{"compound": "rock-salt RbH", "space_group": "Fm-3m", "method": "HSE06", "theoretical smallest direct gap [eV]": 3.883, "experimental value": "optical gap = 4.91 eV (at an unstated temperature, by optical transmission)"}
{"compound": "3R-MoSe2", "space_group": "R3m", "method": "HSE06@PBE", "theoretical smallest direct gap [eV]": 2.100, "experimental value": "MoSe2 (P63/mmc): smallest direct gap = 1.57 eV (300 K, A exciton transition energy, exciton binding not added)"}
{"compound": "trigonal ScYAlN3", "space_group": "P3m1", "method": "GW (G₀W₀@PBE)", "theoretical smallest direct gap [eV]": 2.353}
{"compound": "Li2ZrTeO6", "space_group": "R3", "system": "-0.8% biaxial strain in the (0001) plane", "method": "PBE0", "theoretical smallest direct gap [eV]": 5.715}
{"compound": "monoclinic ordered Ge0.3Si0.7", "space_group": "Cm", "method": "HSE06@PBE", "theoretical smallest direct gap [eV]": 1.386}
{"compound": "spinel MgIn2O4", "space_group": "Fd-3m", "system": "at 15 GPa", "method": "PBEsol", "theoretical smallest direct gap [eV]": 2.338}
{"compound": "orthorhombic Ti2N2ClBr", "space_group": "Pmm2", "method": "LDA", "theoretical smallest direct gap [eV]": 0.465}
{"compound": "monoclinic ordered GeSe0.5Te0.5", "space_group": "Cm", "system": "+0.75% [010] uniaxial strain", "method": "HSE06@PBE", "theoretical smallest direct gap [eV]": 0.953}